Calculated properties

[DFT (r2SCAN)] SrCaGe in P4/nmm: volume per atom = 31.6 A^3/atom; vs lab value: SrCaGe (Pnma): volume = 30.77 Å³/atom (diffraction)
[DFT (r2SCAN)] Ru3ZnSi2 in P4/mmm: volume per atom = 12.7 A^3/atom
[DFT (r2SCAN)] MgAl2Te4 in C2: volume per atom = 32.9 A^3/atom
[DFT (r2SCAN)] gadolinium vanadate in I4_1/amd: volume per atom = 13.7 A^3/atom; vs lab value: volume = 13.86 Å³/atom (293 K, diffraction)